First-principles data

[DFT (r2SCAN)] La4ScGa3O12 (space group P-1), on the lattice of La4AlGa3O12: bulk elastic modulus = 221 GPa
[rMS-RPBEl] Ti7Bi (space group No. 139), +3% biaxial strain in the (110) plane: near-Fermi-level density of states (DOS, window half-width ≈ 0.2 eV) = 1.192 states/eV per atom
[optB88-vdW] 1T-HfTe2: near-Fermi-level density of states (DOS, window half-width ≈ 0.2 eV) = 0.204 states/eV per atom, average Fermi velocity = 3.649 10⁵ m/s, GH = 18.60 GPa, Young's modulus E in the Hill approximation = 45.54 GPa, elastic stiffness coefficient c11 = 79.22 GPa, elastic stiffness coefficient c12 = 16.97 GPa
[DFT (r2SCAN)] Zr27O49 (space group No. 156), +1.6% biaxial strain in the (11-20) plane: unit cell dimension a = 3.609 Å, c = 80.86 Å, ρ = 6.007 g cm⁻³, average nearest-neighbor distance = 2.173 Å, smallest first-neighbour distance of oxygen = 2.098 Å, distance from oxygen to the furthest atom in its first coordination sphere = 2.617 Å
[r2SCAN+D3(BJ)-ATM] Ge2H6O2S (space group No. 63): calculated band-gap energy = 3.4 eV
[HISS] Mo5Ge3 (space group I4/mcm): near-Fermi-level density of states (DOS, window half-width ≈ 0.4 eV) = 0.470 states/eV per atom
[optB88-vdW] LaOs4As12 (space group No. 204), -2.4% uniaxial strain along [111], other dimensions held: calculated band-gap energy = 0.0 eV; vs lab value: unstrained LaOs4As12 (filled skutterudite, Im-3): band gap 0 eV (a metal, no gap)
[DFT (PBEsol)] NaBiHf2O6 (space group No. 12), on the lattice of NaBiTi2O6: electron effective mass m* = 1.37 mₑ
[DD-r2SCANH] C4HN5 (space group No. 14): calculated lowest direct bandgap = 6.898 eV
[DFT (PBEsol)] Ba2Au3In4Ga (space group P-4m2), -1.5% biaxial strain in the (100) plane, other dimensions held: near-Fermi-level density of states (DOS, window half-width ≈ 0.2 eV) = 0.506 states/eV per atom, average of the two in-plane principal stresses (tension taken as positive) = -2.334 GPa
[DFT (PBEsol)] NaNbWO6 (space group No. 113), -1% biaxial strain in the (001) plane: calculated band-gap energy = 2.4 eV
[HSE06+D3] ZnIn2Se4 (space group R3m), +1% biaxial strain in the (0001) plane: volume per atom = 27 A^3/atom; vs lab value: unstrained ZnIn2Se4 (I-4): volume 26.60 Å³/atom (diffraction)